Computed values

SrSnS3(010) surface (space group Pnma), film 5.8 angstroms in thickness by PBEsol -> electron affinity 4.56 eV
bismuth telluride (Bi2Te3) (space group R-3m), freestanding sheet, 3-layer slab by PBE+D3 -> electron affinity 4.59 eV [measured: Bi2Te3 (R-3m): electron affinity = 5.2 eV]
antifluorite rubidium selenide(110) surface (space group Fm-3m), film 23.0 angstroms in thickness by r²SCAN+D3(BJ)-ATM -> electron affinity 1.49 eV
germanium-IV(110) surface, H-passivated thin film, t = 5.0 Å by PW91 -> electron affinity 3.49 eV
3C-SiC (space group F-43m), (110) surface, 6.2 Å film, hydrogen-capped by r2SCAN -> electron affinity 2.45 eV
indium monoselenide (InSe) (space group R3m), freestanding sheet, 1 ML by PBEsol+D3 -> electron affinity 4.39 eV [measured: InSe (layered, R3m): electron affinity = 4.45 eV (few layers)]
CdTeMoO6 (space group P-421m), freestanding sheet, 1 ML by PBE+D3(BJ) -> electron affinity 4.80 eV
Bi2Sb4Te9 (space group C2/m), freestanding sheet, 1 ML by LDA -> electron affinity 4.50 eV
InAl2AsSb2 (space group P3m1), (11-20) surface, 4.4 Å film by WC -> electron affinity 3.75 eV
M'-yttrium tantalate(010) surface, film 16.3 angstroms in thickness by HSE06@PBE -> electron affinity 2.80 eV
Ta2O5 (space group Cmmm), (010) surface, 19.5 Å film by SCAN -> electron affinity 4.63 eV [measured: Ta2O5 (phase not stated): electron affinity = 3.3 eV]
WMoO4Br4 (space group Pm), freestanding sheet, 2-layer slab by HSE06@PBE -> electron affinity 5.39 eV